crystal, symmetry, experiment, theory, result
cesium lead bromide (CsPbBr3), I4/mcm, "CsPbBr3 (Pnma): volume 39.66 Å³/atom (293 K, diffraction)", PET-OMat-S (machine-learned potential), atomic volume 42.0 Å³ per atom
BiSb3Se3Te3, Cm, -, HSE, calculated largest Eg near the Fermi energy 0.438 eV; calculated ε(lowest unoccupied) − ε(highest occupied) 0.438 eV